Simulation summary

Task: estimate the DFT-LDA result for Ga2AlAs3 (No. 44) (+2% biaxial strain in (001), no Poisson relaxation) (remark: without LO-TO splitting).
Answer: highest phonon wavenumber at q = 0 (without LO–TO splitting) 346 cm⁻¹

Q: What does DFT-LDA give for a sheet of MoSeTe (remark: without LO-TO splitting)?
A: The highest phonon wavenumber at q = 0 (without LO–TO splitting) is 331 cm⁻¹.

Q: What does SevenNet-l3i5+D3(BJ) (machine-learned potential) give for Sn4S3Se5 (No. 8) (remark: without LO-TO splitting)?
A: The highest phonon wavenumber at q = 0 (without LO–TO splitting) is 286 cm⁻¹.

Task: estimate the GGA-PBE result for rorisite (CaFCl) (+1.2% isotropic strain within the (100) plane) (remark: without LO-TO splitting).
Answer: highest phonon wavenumber at q = 0 (without LO–TO splitting) 325 cm⁻¹

Task: estimate the GGA-PBE result for gray antimony (Sb) (-1% isotropic strain within the (0001) plane) (remark: without LO-TO splitting).
Answer: highest phonon wavenumber at q = 0 (without LO–TO splitting) 154 cm⁻¹
In the lab, unstrained Sb (rhombohedral beta-phase (grey arsenic type), R-3m) shows a highest zone-centre phonon of 149.2 cm⁻¹ (Raman spectroscopy).

Task: estimate the MACE-MPA-0 (machine-learned potential) result for ScNbN2Cl2 (No. 187) (remark: without LO-TO splitting).
Answer: highest phonon wavenumber at q = 0 (without LO–TO splitting) 926 cm⁻¹

Task: estimate the GGA-PBEsol result for CdZnHg2Te4 (No. 111) (uniaxial strain ∥ [001]: +2%) (remark: without LO-TO splitting).
Answer: highest phonon wavenumber at q = 0 (without LO–TO splitting) 168 cm⁻¹

Task: estimate the PET-OMAD-S (machine-learned potential) result for TiSiC2 (No. 186) (remark: without LO-TO splitting).
Answer: highest phonon wavenumber at q = 0 (without LO–TO splitting) 792 cm⁻¹

Q: What does GGA-PBE give for GaAlPSb (No. 160) (remark: without LO-TO splitting)?
A: The highest phonon wavenumber at q = 0 (without LO–TO splitting) is 364 cm⁻¹.

Q: What does rigid-ion Morse (force field) give for magnesium titanate (No. 221) (remark: without LO-TO splitting)?
A: The highest phonon wavenumber at q = 0 (without LO–TO splitting) is 788 cm⁻¹.
Experiment gives MgTiO3 (R-3) a highest zone-centre phonon of 714 cm⁻¹ (powder, 293 K, Raman spectroscopy).

Q: What does PET-OMat-S (machine-learned potential) give for HfW2TiO8 (No. 47) (remark: doubtful: it relaxed to a cell whose proportions differ from the given one's by over 8%; without LO-TO splitting)?
A: The highest phonon wavenumber at q = 0 (without LO–TO splitting) is 799 cm⁻¹.

Q: What does WC give for ruthenium (at p = 4 GPa) (remark: without LO-TO splitting)?
A: The highest phonon wavenumber at q = 0 (without LO–TO splitting) is 277 cm⁻¹.

Task: estimate the SevenNet-l3i5+D3(BJ) (machine-learned potential) result for CdLaScO4 (No. 107) (remark: without LO-TO splitting).
Answer: highest phonon wavenumber at q = 0 (without LO–TO splitting) 657 cm⁻¹

Task: estimate the PET-OMat-S (machine-learned potential) result for NbW (No. 65) (uniaxial strain ∥ [010]: -1.5%) (remark: without LO-TO splitting).
Answer: highest phonon wavenumber at q = 0 (without LO–TO splitting) 221 cm⁻¹

Task: estimate the GFN1-xTB (tight binding) result for CaF2-type cobalt disilicide (-3% isotropic strain within the (001) plane) (remark: without LO-TO splitting).
Answer: highest phonon wavenumber at q = 0 (without LO–TO splitting) 358 cm⁻¹

Task: estimate the SevenNet-0 (machine-learned potential) result for Cu2FI (No. 156) (remark: doubtful: it relaxed to a cell whose proportions differ from the given one's by over 8%; without LO-TO splitting).
Answer: highest phonon wavenumber at q = 0 (without LO–TO splitting) 317 cm⁻¹

Q: What does GGA-PBEsol give for a sheet of WSeTe (remark: without LO-TO splitting)?
A: The highest phonon wavenumber at q = 0 (without LO–TO splitting) is 283 cm⁻¹.

Task: estimate the MACE-MPA-0 (machine-learned potential) result for In4P2AsSb (P-4m2) (remark: without LO-TO splitting).
Answer: highest phonon wavenumber at q = 0 (without LO–TO splitting) 296 cm⁻¹

Task: estimate the MACE-MPA-0 (machine-learned potential) result for Co2Cu3 (No. 166) (remark: without LO-TO splitting).
Answer: highest phonon wavenumber at q = 0 (without LO–TO splitting) 235 cm⁻¹

Task: estimate the SevenNet-0 (machine-learned potential) result for Sn2Pd3Ge (No. 166) (remark: without LO-TO splitting).
Answer: highest phonon wavenumber at q = 0 (without LO–TO splitting) 212 cm⁻¹

Q: What does MACE-MPA-0 (machine-learned potential) give for NaLiBi2O6 (No. 146) (in the NaLiNb2O6 lattice) (remark: without LO-TO splitting)?
A: The highest phonon wavenumber at q = 0 (without LO–TO splitting) is 678 cm⁻¹.

Task: estimate the GGA-PBE result for nickel disilicide (No. 225) (-0.75% isotropic strain within the (001) plane) (remark: without LO-TO splitting).
Answer: highest phonon wavenumber at q = 0 (without LO–TO splitting) 320 cm⁻¹

Q: What does GGA-PBEsol give for SbAlPAs (No. 25) (remark: without LO-TO splitting)?
A: The highest phonon wavenumber at q = 0 (without LO–TO splitting) is 313 cm⁻¹.

Task: estimate the PET-OMAD-S (machine-learned potential) result for B2 LaMg (No. 221) (-1% isotropic strain within the (110) plane) (remark: without LO-TO splitting).
Answer: highest phonon wavenumber at q = 0 (without LO–TO splitting) 200 cm⁻¹